DFT results

## AsGa$_2$InN$_2$ (Imm2), neutral missing Ga atom (next to 4 N), 30-atom cell
r2SCAN+SOC results
electronic density of states near the Fermi level (within about 0.4 eV): 0.160 states/eV per atom

## B$_2$Cr$_2$Ni (P4/mbm), C-for-B substitution, 1 in 16
BLYP results
remark: doubtful: it includes the strain energy of another functional's geometry
energy of substitution: 1.20 eV

## silver arsenate (P$\bar{4}$3n), Cu-for-As substitution, 1 in 4
HSE06 results
electronic density of states near the Fermi level (within about 0.4 eV): 0.192 states/eV per atom
spin polarization near E$_F$: -80.98 %
net spin magnetic moment per cell: 4 μ_B
largest on-site spin moment: 0.977 μ_B

## BaP$_2$Zr (R$\bar{3}$m), neutral missing Zr atom, 28-atom cell
TM results
remark: doubtful: the average over energy may be far from the value at the Fermi level itself, and can even change the other way
electronic density of states near the Fermi level (within about 0.4 eV): 0.507 states/eV per atom

## As$_3$AuNi$_4$Y$_2$ (P$\bar{4}$m2), neutral Y-on-Ni antisite defect (site 1 of 3), 30-atom cell
LDA results
electronic density of states near the Fermi level (within about 0.4 eV): 0.510 states/eV per atom

## GeLa$_2$Rh (Amm2), neutral missing Rh atom, 24-atom cell, from the pure elements
PBEsol results
energy of formation: 1.45 eV

## AgCNO (Cmcm), Li-for-Ag substitution, 1 in 8
HSE06 results
calculated largest energy gap near the Fermi level: 3.629 eV
calculated energy gap between occupied and unoccupied states: 3.629 eV
observed: undoped AgCNO (Cmcm): optical gap 4.0 eV (optical)

## Cd$_4$MgS$_3$Se$_2$ (Cm)
GLLB-SC results
calculated band gap: 2.11 eV

## Hf$_2$NbTe$_2$ (I4/mmm), atomically thin sheet, 1 layer
SCAN+rVV10 results
electron work function: 4.03 eV

## CoPt$_5$(100) slab (Cmmm), 7.7 Å film
PBEsol+DMFT results
maximum long-time d-shell magnetic moment in the paramagnetic phase: 1.922 μ_B
largest instantaneous d-shell magnetic moment: 2.036 μ_B

## ruthenium trioxide (P6$_3$22), Cl-for-O substitution, 1 in 18
r2SCAN+rVV10 results
electronic density of states near the Fermi level (within about 0.4 eV): 0.489 states/eV per atom

## Br$_5$In$_2$K$_3$(110) slab (I4/mmm), 9.8 Å film
PBEsol results
E$_{vac}$ − E$_{CBM}$: 2.45 eV

## Se$_2$Te$_6$TiZr$_3$ (P2/m), atomically thin sheet, 1 layer
r2SCAN+D3(BJ) results
heat of formation: -1.02 eV/atom

## Au6Cu5 (Immm)
OFR2 results
electronic density of states near the Fermi level (within about 0.4 eV): 0.290 states/eV per atom

## C$_2$SiZr$_3$ (P6$_3$/mmc), neutral missing Si atom, 36-atom cell
HSE06 results
electronic density of states near the Fermi level (within about 0.4 eV): 0.259 states/eV per atom

## bcc sodium, neutral C interstitial, 32-atom cell, from the pure elements
PBEsol results
energy of formation: 3.85 eV

## IrLa$_2$ (P$\bar{3}$m1)
r2SCAN+SOC results
calculated band gap: 0.00 eV

## GaMg$_4$Sn(101) slab (P4/mmm), 3.8 Å film
HSE06 results
electron work function: 3.74 eV

## Cl$_{19}$Cs$_8$In$_4$Se (I4/mmm)
r²SCAN results
remark: doubtful: the run may have ended in a false, metastable or unconverged electronic or spin state
calculated largest energy gap near the Fermi level: 2.481 eV
calculated energy gap between occupied and unoccupied states: 0.000 eV

## Mn2ZnO6 (P-31m), (11-20) surface, 9.6 Å film
PET-OMat-S (machine-learned potential) results
surface energy per unit area: 1.03 J/m^2

## ZrCoSi (P21/m)
HSE06 results
calculated band gap: 0.00 eV

## Co$_4$FeNi(11$\bar{2}$0) slab (P3m1), 4.9 Å film
PBEsol results
surface energy per unit area: 2.84 J/m^2

## F$_8$Zn$_2$Zr(110) slab (C2/m), 11.2 Å film
HSE06 results
surface energy per unit area: 0.70 J/m^2

## Al$_3$GaIr$_2$Zr$_2$ (Cm)
r²SCAN results
avg. distance from Ga to its 12 NNs: 2.896 Å
avg. distance from Al to its 12 NNs: 2.892 Å

## ZrRh8Sb2 (Immm), (001) surface, 6.1 Å film
PBEsol results
electronic density of states near the Fermi level (within about 0.2 eV): 1.331 states/eV per atom

## CoAg7 (Fmmm)
HSE06 results
total magnetic moment per atom: 0.25 μB per atom

## pyrite-type platinum dioxide(001) slab, 7.4 Å film
r²SCAN results
remark: doubtful: the gap is so narrow that the bands may be crossed or inverted
calculated smallest direct gap: 0.163 eV

## AlBaGa (P4/nmm), In-for-Ga substitution, 1 in 8
LDA results
calculated energy gap between occupied and unoccupied states: 0.000 eV

## Ca$_3$Ge$_4$Pt$_2$Rh$_2$ (Immm), neutral Pt-on-Rh antisite defect, 33-atom cell
PBEsol results
electronic density of states near the Fermi level (within about 0.4 eV): 0.414 states/eV per atom

## AlGaTe$_3$(010) slab (Cc), 12.6 Å film
r²SCAN results
E$_{vac}$ − E$_{CBM}$: 4.28 eV

## AgBrH$_3$N(010) slab (P2$_1$/m), 8.9 Å film
HISS results
E$_{vac}$ − E$_{CBM}$: 2.13 eV

## AgAu(001) slab (Imma), 14.2 Å film
EAM (force field) results
surface energy per unit area: 1.04 J/m^2